compound; space group; system; experiment; method; remark; result
Ga2AlNP2; I-4m2, no. 119; (001)-plane biaxial strain: -1.2%; -; GGA-PBEsol; -; volume 16.7 Å³ per atom
ordered Cd0.5Zn0.5Se0.5Te0.5; Cc, no. 9; -; -; r2SCAN meta-GGA; -; volume 28.5 Å³ per atom
Mn5Pb; Cmmm; -; -; PET-OMat-S (machine-learned potential); -; volume 13.1 Å³ per atom
CaFe2I6; C2/m, no. 12; cell parameters taken from PbFe2I6; -; r2SCAN+rVV10; -; magnetic moment 0.89 μB per atom
Ba2SCl2; P-3m1; -; -; r2SCAN+D3(BJ); -; formation energy -2.77 eV per atom
2H-VS2; P63/mmc, no. 194; -; VS2 (P-3m1): highest zone-centre phonon 390 cm⁻¹ (powder, 5 K, far-infrared absorption in a CsI pellet); DFT-LDA; "doubtful; without LO-TO splitting"; highest zone-center phonon 453 cm⁻¹
ordered AuAlSe0.5S1.5; Pm, no. 6; -; -; rVV10; -; electron effective mass 0.44 electron masses
In2Ga3Sb5; Imm2; -; -; PET-OMat-S (machine-learned potential); -; formation energy -0.12 eV per atom
V2AgPd5; I4/mmm, no. 139; -; -; r2SCAN meta-GGA; not the ground state; "density 10.29 g/cm³; mean distance to the nearest neighbour 2.751 Å; lattice constant a 5.595 Å; lattice constant c 7.646 Å; mean distance from the Ag site to its 12 nearest neighbours 2.766 Å"
SrSn5Te6; C2/m, no. 12; -; -; HSE06 hybrid DFT; -; calculated band gap 0.71 eV
NbRu7; Fmm2, no. 42; -; -; r2SCAN meta-GGA; -; "electron-phonon coupling constant λ 0.652; electrons' mean free path at 300 K 4.845 nm"
parascandolaite (KMgF3); -; sheared by +3.38% between the [001] and [110] axes; -; GGA-PBEsol; -; "energy relative to the unstrained cell 2.065 meV/atom; shear stress 1.568 GPa"
MoAs2; P63/mmc; on the lattice of CrAs2; -; GGA-PBEsol; without LO-TO splitting; highest zone-center phonon 433 cm⁻¹
ScRu2Si2; I4/mmm, no. 139; -; -; r2SCAN meta-GGA; -; volume 15.7 Å³ per atom
TiAu2; I4/mmm, no. 139; (100)-plane biaxial strain: -2.4%; -; HSE06 hybrid DFT; -; "density of states within about 0.2 eV of the Fermi level 0.321 states/eV per atom; spin polarisation near the Fermi level 31.91 %; largest spin moment on one atom 0.666 μB; energy relative to the unstrained cell 3.325 meV/atom; mean in-plane stress, positive in tension -1.210 GPa"
ordered Cd0.5Zn0.5S; P3m1, no. 156; (0001)-plane biaxial strain: +2%; -; PBEsol on HSE06 bands with spin–orbit coupling; -; "electron mobility at 300 K (mean over directions) 335.6 cm²/(V s); electron mobility at 300 K (in the strained plane, on average) 328.7 cm²/(V s); electron mobility at 300 K (normal to the strained plane) 349.3 cm²/(V s); hole mobility at 300 K (mean over directions) 21.82 cm²/(V s); hole mobility at 300 K (in the strained plane, on average) 23.94 cm²/(V s); hole mobility at 300 K (normal to the strained plane) 17.58 cm²/(V s)"